Computed values

## Sc2SiO5 (scandium oxyorthosilicate) in I4_1/amd, no. 141, neutral V_Sc defect, 32-atom supercell
DD-r²SCANH results
calculated largest energy gap near the Fermi level: 2.727 eV
calculated E_LUMO − E_HOMO: 0.000 eV
total magnetic moment per cell: 3 Bohr magnetons
max. atomic spin moment m_s: 0.704 Bohr magnetons

## Pb1 S1 Se2 Sn2 in I4/mmm, no. 139, neutral V_Sn defect, 30-atom supercell
DFT-HSE06 results
remark: doubtful: the cells may differ in a second way, such as a distortion that only some of them made, so their differences needn't come from the stated change
calculated largest energy gap near the Fermi level: 0.340 eV
calculated E_LUMO − E_HOMO: 0.000 eV

## CsRbZn2P2 in P-3m1
vdW-DF3-opt2 results
calculated largest energy gap near the Fermi level: 0.559 eV
calculated E_LUMO − E_HOMO: 0.559 eV

## Ca2LaNbO6 in Pc, Ta substituting for Nb, 1 in 4
r²SCANh results
calculated largest energy gap near the Fermi level: 4.968 eV
calculated E_LUMO − E_HOMO: 4.968 eV

## pseudobrookite magnesium dititanate, Pb_Ti defect, sublattice concentration 1/12
DFT-HSE06 results
calculated largest energy gap near the Fermi level: 4.328 eV
calculated E_LUMO − E_HOMO: 4.328 eV
measured: undoped MgTi2O5 (Cmcm): band gap 3.6 eV (298 K)

## Au1 K2 Na3 O4 in C2/m, no. 12, neutral K_i defect, 30-atom supercell
DFT-HSE06 results
calculated largest energy gap near the Fermi level: 1.683 eV
calculated E_LUMO − E_HOMO: 1.329 eV
total magnetic moment per cell: 1 Bohr magnetons
max. atomic spin moment m_s: 0.440 Bohr magnetons

## MgZrO3 (magnesium zirconate) in R-3, no. 148, Li_Mg defect, sublattice concentration 1/8
DFT-HSE06 results
remark: doubtful: the cell isn't fully relaxed
calculated largest energy gap near the Fermi level: 5.791 eV
calculated E_LUMO − E_HOMO: 0.000 eV
total magnetic moment per cell: 1 Bohr magnetons
max. atomic spin moment m_s: 0.242 Bohr magnetons

## Cd3 Pb4 S5 Te2 in P1, no. 1, neutral V_Cd defect (site 3 of 3), 28-atom supercell
DFT-HSE06 results
calculated largest energy gap near the Fermi level: 1.181 eV
calculated E_LUMO − E_HOMO: 0.000 eV

## F4 In1 Sc1 in C2/c, no. 15
r²SCAN+SOC results
calculated largest energy gap near the Fermi level: 2.970 eV
calculated E_LUMO − E_HOMO: 2.970 eV

## Ca3V2O8 in C2/m, Sn substituting for Ca (site 2 of 2), 1 in 12
DSH results
calculated largest energy gap near the Fermi level: 5.551 eV
calculated E_LUMO − E_HOMO: 5.551 eV
measured: undoped Ca3V2O8 (R3c): band gap 3.55 eV (powder, UV-vis diffuse reflectance)

## Gd2SiO5 (gadolinium oxyorthosilicate) in P2_1/c, no. 14, P_Si defect, sublattice concentration 1/4
DFT-PBEsol results
calculated largest energy gap near the Fermi level: 3.546 eV
calculated E_LUMO − E_HOMO: 0.000 eV
measured: undoped Gd2SiO5 (P21/c): band gap 5.95 eV

## Cd3ZnSSe3 in Pm
MS-B86bl results
calculated largest energy gap near the Fermi level: 0.983 eV
calculated E_LUMO − E_HOMO: 0.983 eV